{"compound": "4H-ZnS", "space_group": "P63mc", "system": "started as P63mc (form 1)", "method": "Stillinger-Weber (force field)", "volume [Å3/atom]": 19.7, "observed": "volume = 19.81 Å³/atom (4-layer polytype, diffraction)"}
{"compound": "Al3PAs2", "space_group": "No. 119", "method": "PBE", "static dielectric constant ε0": 11.2}
{"compound": "BSbO4", "space_group": "No. 82", "method": "SevenNet-0+D3(BJ) (machine-learned potential)", "volume [Å3/atom]": 13.4}
{"compound": "InAl3AsBi3", "space_group": "Cm", "system": "+1.2% biaxial strain in the (001) plane", "method": "r2SCAN", "E_strain [meV/atom]": 2.298, "avg. in-plane stress (+ = tension) [GPa]": 0.973}
{"compound": "Ba2Bi2O5", "space_group": "No. 14", "system": "biaxially strained by +2.4% in the (001) plane, cell otherwise fixed", "method": "BLYP", "CBM effective mass [m₀]": 0.58}
{"compound": "SnGeTe2", "space_group": "P2/m", "system": "P4/mmm order", "method": "SevenNet-l3i5 (machine-learned potential)", "volume [Å3/atom]": 30.2}
{"compound": "TiVC2", "space_group": "No. 166", "method": "r2SCAN", "electronic density of states near the Fermi level (within about 0.2 eV) [states/eV per atom]": 0.407, "⟨vF⟩ [10⁵ m/s]": 4.221}
{"compound": "AuTe2I", "space_group": "No. 51", "system": "(010) in-plane biaxial strain of +1.5%", "method": "SCAN", "theoretical band-gap energy [eV]": 0.00}
{"compound": "SrSn2Si2", "space_group": "No. 164", "system": "constrained to the SrAl2Si2 lattice", "method": "PBE", "mean nearest-neighbour distance [Å]": 2.666, "average Sn-site bond length (4 nearest neighbors) [Å]": 2.649}
{"compound": "In2GaN3", "space_group": "No. 156", "method": "MACE-MPA-0 (machine-learned potential)", "volume [Å3/atom]": 14.7}
{"compound": "CdZnSSe", "space_group": "No. 25", "system": "under uniaxial strain of +1.2% in the [010] direction", "method": "HSE06@PBE", "theoretical min. direct gap [eV]": 1.905, "observed": "Cd0.5Zn0.5S0.5Se0.5 (wurtzite, P63mc): band gap = 2.43 eV (film, 300 K, optical transmission)"}
{"compound": "InGaTe2", "space_group": "No. 23", "system": "(100) in-plane biaxial strain of -1%", "method": "PBE", "d_max from In to its first coordination shell [Å]": 3.557, "out-of-plane strain normal to (100) [%]": 0.404}
{"compound": "nickel monosilicide", "space_group": "No. 59", "system": "under uniaxial strain of +1.2% in the [010] direction", "method": "r2SCAN", "electronic density of states near the Fermi level (within about 0.2 eV) [states/eV per atom]": 0.256, "⟨vF⟩ [10⁵ m/s]": 6.011, "E_strain [meV/atom]": 0.516, "longitudinal stress in uniaxial tension (+) or compression (−) [GPa]": 0.955}
{"compound": "Sn4Se5S3", "space_group": "No. 156", "method": "optB88-vdW", "harmonic mean of the directional hole effective masses [m₀]": 0.769}
{"compound": "HfTi3O8", "space_group": "No. 21", "system": "under uniaxial strain of +1.5% in the [100] direction", "method": "GFN1-xTB (tight binding)", "remark": "doubtful", "CBM effective mass [m₀]": 1.21}
{"compound": "Ba3Mn4Bi6Sb2", "space_group": "Pbam", "method": "PBE", "formation energy per atom [eV per atom]": -0.15}
{"compound": "titanium nitride", "space_group": "No. 194", "system": "under uniaxial strain of +2% in the [11-20] direction", "method": "GFN1-xTB (tight binding)", "volume [Å3/atom]": 9.9, "observed": "unstrained TiN (Fm-3m): volume = 9.49 Å³/atom (diffraction)"}
{"compound": "ZrGeSi2O8", "space_group": "No. 12", "system": "(001) in-plane biaxial strain of +2.4%", "method": "PBEsol", "remark": "doubtful", "CBM effective mass [m₀]": 0.93}
{"compound": "Ta2CN", "space_group": "No. 187", "system": "under uniaxial strain of -1.2% in the [0001] direction", "method": "SCAN", "electronic density of states near the Fermi level (within about 0.2 eV) [states/eV per atom]": 0.456, "⟨vF⟩ [10⁵ m/s]": 4.311, "E_strain [meV/atom]": 4.401, "longitudinal stress in uniaxial tension (+) or compression (−) [GPa]": -10.19}
{"compound": "Ca3CdO4", "space_group": "P4/mmm", "method": "PBEsol", "lattice parameter a [Å]": 3.361, "lattice parameter c [Å]": 9.454, "density [g/cm³]": 4.612, "mean nearest-neighbour distance [Å]": 2.348}
{"compound": "zirconium silicate", "space_group": "No. 216", "system": "biaxially strained by -1.5% in the (110) plane, cell otherwise fixed", "method": "SevenNet-0 (machine-learned potential)", "E_strain [meV/atom]": 7.871, "avg. in-plane stress (+ = tension) [GPa]": -3.586}
{"compound": "MgCdZn4O6", "space_group": "No. 156", "system": "under uniaxial strain of +1.5% in the [1-100] direction", "method": "PBEsol", "theoretical band-gap energy [eV]": 0.28}
{"compound": "Ca6PSbCl6", "space_group": "No. 123", "method": "PBE", "lowest optical phonon frequency at Γ (imaginary shown as negative) [cm^-1]": 54.65, "mean clamped-ion dielectric constant": 4.464, "isotropically averaged refractive index n(λ → ∞)": 2.113}
{"compound": "SnBiSbTe4", "system": "nanosheet", "method": "BLYP", "CBM effective mass [m₀]": 0.11}